When KSrSb in F4̄3m, No. 216 is calculated with r2SCAN, the atomic volume is 42.9 A^3/atom.
When Ba₄Tl₃InAs₄ in Cm, No. 8 is calculated with PET-OMat-S (machine-learned potential), the atomic volume is 35.0 A^3/atom.
We ran r2SCAN+D4 on zinc-blende gallium(III) antimonide in F4̄3m, No. 216 ((001) biaxial strain, ε = -1%) and found that its atomic volume is 28.2 A^3/atom.
When BePb₄SSe₄ in R3m, No. 160 is calculated with PBEsol, the atomic volume is 30.7 A^3/atom.
We ran r2SCAN+rVV10 on sulfur(VI) oxide in P2₁/c, No. 14 and found that its atomic volume is 12.7 A^3/atom. When it is measured, the volume is 13.78 Å³/atom (diffraction).
We ran SevenNet-l3i5 (machine-learned potential) on BaScSn in P4/nmm, No. 129 (remark: doubtful: it relaxed to a cell whose proportions differ from the given one's by over 8%) and found that its atomic volume is 34.8 A^3/atom.
When HfSnPtSe₆ in R3, No. 146 ((0001) biaxial strain, ε = +1.2%) is calculated with rVV10, the atomic volume is 25.7 A^3/atom.
When Lu₃BiO₄Br₄ in I4mm, No. 107 is calculated with r2SCAN+D3(BJ), the atomic volume is 19.9 A^3/atom.
We ran rSCAN on AuPbSb in F4̄3m, No. 216 and found that its atomic volume is 27.6 A^3/atom.
We ran rVV10 on AuGaTe₂ in P1, No. 1 ((001) biaxial strain, ε = -1%) and found that its atomic volume is 30.2 A^3/atom.
We ran r2SCAN on NaK₂TlBr₄ in Cmmm, No. 65 and found that its atomic volume is 33.8 A^3/atom.
We ran PBEsol on InGa₅As₆ in P31m, No. 157 and found that its atomic volume is 23.5 A^3/atom.
When MgAg2Sn in P4/mmm is calculated with HSE06, the atomic volume is 19.6 A^3/atom.
When TaMoPt₄ in Pmmm, No. 47 is calculated with PBEsol, the atomic volume is 15.2 A^3/atom.
We ran r2SCAN on Ba₂LuPO₆ in Fm3̄m, No. 225 ((001) biaxial strain, ε = -0.8%) and found that its atomic volume is 12.5 A^3/atom.
When InGa₄PAs₄ in R3m, No. 160 is calculated with r2SCAN, the atomic volume is 23.3 A^3/atom.
We ran r2SCAN on GaAlP₂ in P4̄m2, No. 115 ((001) biaxial strain, ε = -0.5%) and found that its atomic volume is 20.3 A^3/atom.
When ScWV₄ in F4̄3m, No. 216 is calculated with rMS-RPBEl, the atomic volume is 15.2 A^3/atom.
When A15 Ti₃Ir ((001) biaxial strain, ε = +1.2%) is calculated with r2SCAN, the atomic volume is 15.6 A^3/atom. When unstrained Ti3Ir (Pm-3n) is measured, the volume is 15.64 Å³/atom (diffraction).
We ran SevenNet-l3i5 (machine-learned potential) on Rh2Co3Ni in C2/m (+1% uniaxial strain along [001]) and found that its atomic volume is 12.2 A^3/atom.
When AgAl₄ in R3̄m, No. 166 (+2% uniaxial deformation along [112̄0]) is calculated with EAM (force field), the atomic volume is 16.7 A^3/atom.
When Co₂HfSi₂ in I4/mmm, No. 139 is calculated with LDA, the atomic volume is 12.7 A^3/atom.
We ran PBEsol on SrAg₆F₈ in R3̄, No. 148 (+1.5% uniaxial deformation along [11̄00]) and found that its atomic volume is 15.3 A^3/atom.
We ran LDA on Al₅P₂AsN₂ in I4̄m2, No. 119 (at 1.5 gigapascals) and found that its atomic volume is 15.5 A^3/atom.